Simulation summary

1. TiGeSi in C2/c, monoclinic, +2% [001] uniaxial strain, lateral dimensions fixed: PBE mean distance to the nearest neighbour 2.625 Å, shortest distance from Ti to its first shell of neighbours 2.628 Å, longest distance from Ti to its first shell of neighbours 2.866 Å
2. NaCuInS3 in Imm2, orthorhombic: PBE lattice constant a 3.705 Å, lattice constant b 4.571 Å, lattice constant c 14.37 Å, density 4.061 g/cm³, mean distance to the nearest neighbour 2.430 Å
3. NaScPd6O8 in Pm-3, cubic: LDA (VWN) calculated band gap 0.0 eV
4. Sc2RuFeO6 in Pmm2: PBE (remark: doubtful) volume 13 Å³/atom
5. H2MnO2, two-dimensional crystal, biaxial strain ε∥ = -1%: MACE-MPA-0 (machine-learned potential) lowest optical phonon at the zone centre (negative if imaginary) 227.9 cm⁻¹
6. WSSe, sheet, -1% biaxial strain in its plane: PBEsol mean distance to the nearest neighbour 2.437 Å, height between the outermost atoms 3.268 Å, shortest distance from W to its first shell of neighbours 2.399 Å, longest distance from W to its first shell of neighbours 2.514 Å
7. Cd3Sc2SiO8 in Cm, monoclinic: LDA calculated smallest direct gap 1.260 eV
8. Pt2PdNiSi4 in Pm, -1.5% biaxial strain in the (010) plane: LDA longest distance from Pt to its first shell of neighbours 2.830 Å, strain normal to the (010) plane 1.708 %
9. Fe2Co3Cu3 in P4mm, tetragonal: PBEsol volume 11 Å³/atom
10. wurtzite CdSe in P63mc, -0.75% biaxial strain in the (0001) plane: PBEsol strain normal to the (0001) plane 0.683 %
11. SiSn in P63mc, hexagonal: r²SCAN (remark: without LO-TO splitting) top optical phonon 349 cm-1
12. RbCuPb2Cl6 in P4/mmm, tetragonal: LDA (remark: doubtful) hole mass (harmonic mean over directions) 3.751 m_e
13. PdAgCoIn in P3m1: PBE volume 17 Å³/atom
14. Sn5Ge4Si in R3m, rhombohedral: PBE lattice constant a 4.363 Å, lattice constant c 54.24 Å, density 5.082 g/cm³, mean distance to the nearest neighbour 2.633 Å
15. tetragonal zirconium dioxide, -2% equibiaxial strain in (110): PET-OMAD-S (machine-learned potential) energy relative to the unstrained cell 11.68 meV/atom, mean in-plane stress, positive in tension -8.924 GPa
16. MgZnNF in P3m1, trigonal: PBEsol lowest optical phonon at the zone centre (negative if imaginary) 61.22 cm⁻¹
17. silver (Ag) in Fm-3m, cubic: PBE volume 18 Å³/atom; vs experimental value: volume 16.87 Å³/atom (diffraction)
18. Li2TiO3 in Immm, +3.38% shear strain between [001] and [100]: BLYP energy relative to the unstrained cell 0.144 meV/atom, shear stress 0.157 GPa
19. mercury telluride (HgTe) in F-43m, cubic, in the unit cell of CdTe: PBE mean distance to the nearest neighbour 2.866 Å, mean distance from the Hg site to its 4 nearest neighbours 2.866 Å
20. Ta2NbCN2 in Imm2: PBE energy of formation -0.9 eV/atom
21. CdMg4S5 in R3m, rhombohedral: PET-OMAD-S (machine-learned potential) bulk modulus 57 GPa
22. WRuIr2 in Pmm2, orthorhombic, ε_[001] = +2%, uniaxial: PBEsol longest distance from Ir to its first shell of neighbours 2.855 Å, mean transverse strain -0.451 %
23. hexagonal Ni2In in P63/mmc, hexagonal, under 6 GPa: PET-MAD-S 1.6 (machine-learned potential) volume 13 Å³/atom; vs experimental value: Ni2In (P63/mmc) at ambient pressure: volume 12.97 Å³/atom (diffraction)
24. Cs4BiNbCl12 in R-3m: PET-OMat-S (machine-learned potential) shear modulus (Hill average) 2.62 GPa, Young's modulus (Hill average) 6.61 GPa, elastic constant C11 10.28 GPa, elastic constant C12 3.69 GPa, elastic constant C13 1.88 GPa, elastic constant C33 7.26 GPa